Within PBE, filled skutterudite LaRu4As12 (space group Im-3) is found to have a polycrystalline shear modulus in the Voigt-Reuss-Hill approximation of 72.76 GPa, a modulus of elasticity (Hill average) of 182.3 GPa, an elastic stiffness c11 of 232.6 GPa, an elastic stiffness c12 of 68.14 GPa, an elastic stiffness c44 of 67.06 GPa and a ν_VRH of 0.253.
Zn2SnGeO6 (space group R3) (+1% biaxial strain in the (0001) plane) was studied in PBE, where its out-of-plane strain normal to (0001) equals -0.716 %.
An ultrathin sheet of Sn2CO2 (+3% biaxial strain in its plane) was studied in WC, where its lowest Γ-point phonon frequency excluding acoustic modes (imaginary reported as negative) equals 112.5 cm-1.
Experiment gives AlTaO4 (alumotantite, Pbcn) a density of 7.47 g/cm³. Within PBEsol, AlTaO4 (aluminium tantalate) (space group I41md, tetragonal) is found to have a density ρ of 7.282 g/cm3, a mean distance to the closest neighbouring atom of 1.908 angstrom, a unit cell dimension a of 6.474 angstrom, a unit-cell parameter c of 5.917 angstrom and a closest interatomic contact involving aluminum of 1.889 angstrom.
Within PBEsol, ZnCd4Se5 (space group I-4m2, tetragonal) (-0.8% uniaxial strain along [001]) is found to have a V/N of 27.0 Å³ per atom.
MgGeFe4O8 (space group F-43m) (spins alternating (001) planes) was studied in PBEsol, where its V/N equals 10.5 Å³ per atom.
CuGaO2 (copper(I) gallium oxide) (space group P-6m2, hexagonal) was studied in r2SCAN, where its net spin moment equals 0.00 μ_B/atom.
Within PBEsol, Zr2Ca3O7 (space group I4/mmm, tetragonal) (on the lattice of Sr3Zr2O7) is found to have a calculated lowest direct band-gap energy E_dir of 3.502 eV.
Experiment gives unstrained GaN (P63mc) a volume of 11.52 Å³/atom (diffraction). wurtzite gallium(III) nitride (space group P63mc, hexagonal) (+1.2% biaxial strain in the (0001) plane) was studied in r2SCAN, where its V/N equals 11.6 Å³ per atom.
Sn8AuPd (space group C222, orthorhombic) was studied in MACE-MPA-0 (machine-learned potential) (remark: without LO-TO splitting), where its highest-frequency Γ mode without LO–TO splitting equals 138 cm-1.
galena (lead sulphide) (-1.2% uniaxial strain along [001]) was studied in PBEsol, where its energy difference ΔE with respect to the unstrained lattice equals 1.773 meV per atom and its tension-positive uniaxial stress equals -1.885 GPa.
Within PBEsol, an ultrathin sheet of CoCl2 (cobalt dichloride) is found to have a work function φ of 5.97 eV.